crystal	symmetry	functional	volume per atom [Å³/atom]	measured
ZrRh₆Ga	P4/mmm	PET-OMAD-S (machine-learned potential)	14.2	-
Li2PbGeS2Se2	P2	PET-OMat-S (machine-learned potential)	23.0	-
Hf₄Ti₂Si₃Ge	Cm	r2SCAN	17.6	-
Ca₆Sc₂N₂BiSb₃	C2	PBEsol	23.8	-
AgGe₂As₃	Cc	PBEsol	23.6	-
ScTa₄Fe₅	P4/mmm	PET-OMat-S (machine-learned potential)	14.5	-
In₃S₄	Fd-3m	PET-MAD-S 1.6 (machine-learned potential)	24.1	volume = 22.02 Å³/atom (diffraction)
ZnIr₂Sn₂	P-3m1	PET-MAD-S 1.6 (machine-learned potential)	18.0	-
CuInSn2	P4/mmm	PBEsol	22.1	-
CsLiTeBr₆	P312	AM05	40.1	-
Fe₆Co	I4/mmm	MACE-MPA-0 (machine-learned potential)	11.8	-
zircon-type HfSiO₄	-	SevenNet-l3i5 (machine-learned potential)	11.0	volume = 10.73 Å³/atom (diffraction)
Ca₂Au₃InGa₄	P-4m2	PET-OMat-S (machine-learned potential)	21.5	-
ScGa2AlN4	Pm	PET-MAD-S 1.6 (machine-learned potential)	11.9	-
Rb₂Li₄Br₅Cl	C2	vdW-DF-cx	27.1	-
AlGa₂S₃	Cm	r²SCAN+D3(BJ)	21.8	-
Ta₂Mn₇FeCd₂	Pm	PBEsol	12.8	-
Ti₂Ru₃Sb₂	R3m	SevenNet-0 (machine-learned potential)	17.3	-
Ba₃As₂O₂Se₆	P-3m1	PBEsol	27.8	-
URuSn	P-62m	PBEsol	19.9	-
SrIrBN	P4/nmm	MACE-MPA-0 (machine-learned potential)	14.4	-
Mg₂CoSn	P6₃/mmc	r2SCAN	18.1	-
Nb4WGe3	I4/mcm	r2SCAN	16.3	-
ZrZnGa₂	P4/mmm	PBEsol	16.2	-